{"formula": "Rb₂K₄CdP₂Te", "sg": "R-3m, No. 166", "xc": "DFT (r2SCAN)", "V/N [Å³ per atom]": 40.6}
{"formula": "TaO2", "sg": "P21/c", "xc": "the learned potential PET-MAD, at its own relaxed structure and not DFT's", "equilibrium volume predicted by a machine-learned interatomic potential [Å³ per atom]": 11.57, "formation energy from a machine learning potential at its own optimized geometries [eV atom⁻¹]": -2.836, "energy relative to competing phases from a machine-learning potential at its own optimized geometries [meV per atom]": 52, "expt.": "TaO2 (I41/a): volume = 11.31 Å³/atom (diffraction)"}
{"formula": "Ga₂AlSbSe₃", "sg": "Cm, No. 8", "xc": "G₀W₀@r2SCAN (with r2SCAN's spin-orbit coupling added)", "calculated direct QP gap (G₀W₀+SOC) [eV]": 1.08, "lowest direct bandgap relative to the fundamental bandgap (one-shot GW with spin-orbit interaction) [eV]": 0.11}
{"formula": "Mn₃AsPo₂", "sg": "P6₃/mmc, No. 194", "xc": "DFT (r2SCAN)", "mass density [g/cm^3]": 7.74, "cohesive energy [eV atom⁻¹]": 3.07, "density of states at the Fermi energy [per eV per atom]": 0.364}
{"formula": "sodium nickel oxide", "sg": "C2/c, No. 15", "xc": "r2SCAN+U", "mass density [g/cm^3]": 4.83, "expt.": "NaNiO2 (monoclinic low-temperature form, C2/m): density = 4.72 g/cm³"}
{"formula": "MnCo₃Ga₄", "sg": "Im-3m, No. 229", "case": "spin-unpolarized", "xc": "DFT (r2SCAN)", "V/N [Å³ per atom]": 11.7}
{"formula": "CsK₂LiGe₂Si₂(001) surface", "sg": "Pnma, No. 62", "xc": "DFT (r2SCAN)", "ionization potential (IP) [eV]": 2.34}
{"formula": "Ni2WO5", "sg": "P-1", "xc": "r2SCAN+rVV10", "formation enthalpy [eV atom⁻¹]": -1.80}
{"formula": "Be₄VO₅(11-20) surface", "sg": "P3m1, No. 156", "xc": "r2SCAN+U", "ionization potential (IP) [eV]": 3.01}
{"formula": "Mn₅BeB₂(105) surface", "sg": "I4/mcm, No. 140", "xc": "DFT (r2SCAN)", "surface energy σ [J/m^2]": 2.47}
{"formula": "GdMo16O44", "sg": "P1", "xc": "r2SCAN+U", "maximum atomic magnetic moment μ_max [Bohr magnetons]": 6.88, "magnetization [T]": 0.10}
{"formula": "Na₄WO₅", "sg": "P-1, No. 2", "xc": "DFT (r2SCAN)", "calculated VBM–CBM gap [eV]": 3.93}
{"formula": "Mn2TcO6", "sg": "P-31m", "xc": "r2SCANh", "formation enthalpy [eV atom⁻¹]": -1.85}
{"formula": "Mg₄TeSe₃", "sg": "R3m, No. 160", "xc": "r2SCAN+rVV10", "formation enthalpy [eV atom⁻¹]": -1.32}
{"formula": "Mn₇C", "sg": "P-1, No. 2", "xc": "DFT (r2SCAN)", "formation enthalpy [eV atom⁻¹]": 0.01}
{"formula": "La₄Y₄Sc₇AlO₂₄", "sg": "P1, No. 1", "xc": "hybrid DFT (HSE06)", "calculated VBM–CBM gap [eV]": 6.09}
{"formula": "ZrB₈", "sg": "C2/m, No. 12", "xc": "DFT (r2SCAN)", "formation enthalpy [eV atom⁻¹]": -0.25}
{"formula": "Zn₂ScSbN₄", "sg": "Pm, No. 6", "xc": "r2SCAN+rVV10", "mass density [g/cm^3]": 6.23, "cohesive energy [eV atom⁻¹]": 4.15}
{"formula": "Pd5Te4", "sg": "P321", "xc": "r2SCAN+rVV10", "V/N [Å³ per atom]": 22.6}
{"formula": "TiFe₄Si₃", "sg": "P4/mmm, No. 123", "case": "temperature: 300", "xc": "self-consistent phonons (a learned potential corrected by r2SCAN, on DFT's structure as the potential relaxed it when warm)", "minimum static SCPH frequency in the supercell at 300 K with a machine-learned potential corrected to r2SCAN [cm^-1]": 117, "static frequency of the softest cell-doubling mode at 300 K (SCPH, r2SCAN-corrected potential) [cm^-1]": 117, "lowest static optical phonon frequency at Γ (SCPH, r²SCAN-corrected potential, 300 K) [cm^-1]": 210, "lattice anharmonicity σ for thermal plus zero-point displacements at 300 K by SCPH with an r2SCAN-corrected machine-learning force field": 0.13, "volume at 300 K from SCPH with an r2SCAN-corrected machine-learned potential [Å³ per atom]": 10.79, "SCPH phonon free energy at 300 K using a machine-learned potential corrected to r2SCAN [meV per atom]": 34.8}
{"formula": "K2CoO3", "sg": "C2/m", "xc": "DFT (r2SCAN)", "V/N [Å³ per atom]": 17.6}
{"formula": "Fe₂NiPdAl₄", "sg": "P4/mmm, No. 123", "xc": "r2SCAN+rVV10", "formation enthalpy [eV atom⁻¹]": -0.49}
{"formula": "Hf₂Co₃As", "sg": "P6₃/mmc, No. 194", "case": "double counting: fixed, bands: pbesol, kelvin: 600", "xc": "PBEsol+DMFT at 600 K with a fixed double counting, paramagnetic", "Eg (DMFT, paramagnetic) [eV]": 0.0, "DMFT mass enhancement": 1.25, "Sommerfeld constant per formula unit calculated within DMFT [mJ/(mol K²)]": 9.6, "maximum persistent local moment μ_loc (one Cartesian component, paramagnetic DMFT) [Bohr magnetons]": 0.13, "largest DMFT instantaneous local moment m_inst along the spin quantisation axis [Bohr magnetons]": 1.44}
{"formula": "GaCrMoTe₄", "sg": "P-1, No. 2", "xc": "r2SCAN+rVV10", "formation enthalpy [eV atom⁻¹]": -0.22}